Simulation summary

With DFT-LDA, we obtain for Na2Se3 in Cmc21 a ΔH_f of -0.65 eV/atom. With GGA-PBEsol, we obtain for a two-dimensional (2D) nanosheet of r-boron nitride in R3m (2 layers) a calculated E_g^dir of 4.414 eV. In experiments on BN (hexagonal (layered), P63/mmc), the smallest direct gap is 6.42 eV (film, 300 K, photocurrent excitation spectroscopy). With GFN1-xTB (tight binding), we obtain for a neutral W-on-Mo antisite defect (site 1 of 2) in monoclinic Mo2 S8 V1 W1 in Cm (24-atom cell) an electronic density of states near the Fermi level (within about 0.4 eV) of 0.419 states/eV per atom. Calculations on monoclinic Bi1 I2 Mn2 Sb1 Se4 in Cm with GGA-PBE (remark: doubtful: it includes the strain energy of another functional's geometry) yield a ΔH_f of -0.38 eV/atom. Calculations on monoclinic La4 O9 Y2(001) surface in C2/m (8.8 Å film) with WC yield a VBM depth below vacuum of 4.80 eV. Calculations on tetragonal Hf2 O10 Zr3 in I4/mmm with GGA-PBE yield a lattice parameter a of 3.606 angstrom and a c of 25.50 angstrom. Calculations on Si incorporated on the P sublattice in hexagonal lithium phosphide (1 in 6) with GGA-PBE (remark: doubtful) yield a substitution energy of 2.63 eV. Calculations on orthorhombic Ge1 Si1 Ta1 Ti1 in Pmm2 with GGA-PBE yield an electronic density of states near the Fermi level (within about 0.4 eV) of 0.510 states/eV per atom, a Hill shear modulus of 64.72 GPa and an E_Hill of 169.9 GPa. With r²SCAN+SOC, we obtain for the (110) surface of InBTeF4 in F-43m (5.4 Å film) (remark: doubtful: it includes the strain energy of another functional's geometry) a surface energy per unit area of -0.26 J/m2. Calculations on orthorhombic Ge4 Ti1 V1 in F222 with GGA-PBE yield a lattice parameter a of 4.973 angstrom, a b-axis lattice constant of 8.548 angstrom, a c of 8.743 angstrom, a density of 6.957 g cm⁻³, an average nearest-neighbor distance ⟨d_NN⟩ of 2.612 angstrom and an avg. distance from Ti to its 10 NNs of 2.760 angstrom. With PET-OMAD-S+D3(BJ) (machine-learned potential), we obtain for a two-dimensional (2D) nanosheet of rhombohedral Cl6 Sc1 Y1 in R3 (1 layer) a ΔH_f of -2.26 eV/atom. Calculations on the (010) surface of Ge2STe in Cm (6.0 Å film) with GGA-PBEsol yield a conduction band minimum below the vacuum level of 4.23 eV. Calculations on HfSn4S10 in C2/m with PBE+D3(BJ) (remark: doubtful) yield an electron effective mass of 0.66 m₀. With r²SCAN, we obtain for a neutral Pt-site vacancy in orthorhombic Pt1 Ru3 in Imm2 (36-atom cell) an average outward relaxation of the first-neighbor shell around the defect of -0.055 angstrom and a maximum host-atom displacement Δr_max of 0.098 angstrom. With HSE, we obtain for a sheet of GeH a VBM depth below vacuum of 5.30 eV. Calculations on orthorhombic Nb3 Re2 Sc1 in Imm2 with PET-OMAD-S (machine-learned potential) yield a Hill shear modulus of 59.56 GPa and an E_Hill of 161.7 GPa. With MACE-MPA-0 (machine-learned potential), we obtain for BaSc2ZrO6 in Pmc21 a volume of 13.1 Å³/atom. With DFT-LDA, we obtain for cubic strontium fluoride(110) surface (10.0 Å film) a conduction band minimum below the vacuum level of 1.06 eV. Calculations on behierite (BTaO4) with GGA-PBEsol (remark: doubtful) yield an electron effective mass of 4.28 m₀. Calculations on ZnSiCS in R3m with GGA-PBEsol yield a wavenumber of the lowest-lying optical phonon at the Brillouin zone centre (negative if imaginary) of 119.6 cm-1. Calculations on orthorhombic scandia (Sc2O3) in Pbcn with GGA-PBE yield a ΔH_f of -3.48 eV/atom. As measured, Sc2O3 (cubic, Ia-3) has a formation enthalpy of -1908.3 kJ/mol (298 K). With MACE-MPA-0 (machine-learned potential), we obtain for a neutral Ge vacancy in alpha-GeTe in R3m (under +1% of biaxial strain in the (0001) plane, 32-atom cell, Te-rich) (remark: doubtful: it relaxed to a cell whose proportions differ from the given one's by over 8%) a defect formation energy of -0.02 eV. With HSE, we obtain for hexagonal gadolinia(0001) surface in P-3m1 (17.5 Å film) a maximum local spin moment of 6.847 μB. With GFN1-xTB (tight binding), we obtain for a neutral S-site vacancy (site 3 of 3) in trigonal Nb1 S3 Se1 W1 in P3m1 (24-atom cell) an electronic density of states near the Fermi level (within about 0.4 eV) of 0.541 states/eV per atom. Calculations on hexagonal Ga2 Y1 in P6/mmm with r²SCAN yield a lattice parameter a of 4.171 angstrom and a c of 4.141 angstrom. In the lab, it shows a = 4.211, c = 4.112 Å (diffraction). Calculations on tetragonal Cu3 Sc1(100) surface in I4/mmm (5.9 Å film) with DFT-LDA yield an electronic density of states near the Fermi level (within about 0.2 eV) of 0.582 states/eV per atom. With GGA-PBE, we obtain for B incorporated on the Si sublattice (site 1 of 2) in tetragonal Hf1 O8 Si2 Sn1 in I-4m2 (1 in 6) a total magnetic moment per cell of 0.999 μB and a maximum local spin moment of 0.185 μB. Calculations on In2AsP in P-4m2 with PET-MAD-S 1.6 (machine-learned potential) yield a maximum zone-centre vibrational frequency of the computational cell of 299.4 cm-1 and an excess enthalpy over a mechanical mixture of F-43m InP and F-43m InAs of 3.074 meV atom⁻¹. Calculations on Sr3ZrHfTiO9 in Amm2 with DFT-LDA yield a volume of 12.9 Å³/atom. With DFT-LDA, we obtain for a two-dimensional (2D) nanosheet of rhombohedral Ge1 Sb2 Se1 Te3 in R3m (1 layer) a ΔH_f of -0.10 eV/atom. With GGA-PBEsol, we obtain for orthorhombic Cd1 O4 Si1 Zn1 in I2_12_12_1 a calculated largest energy gap near the Fermi level of 2.076 eV and a calculated gap between the highest occupied and lowest unoccupied levels of 2.076 eV. Calculations on tetragonal O8 Ti1 Zr3 in I-42m with DFT-LDA yield a volume of 10.6 Å³/atom.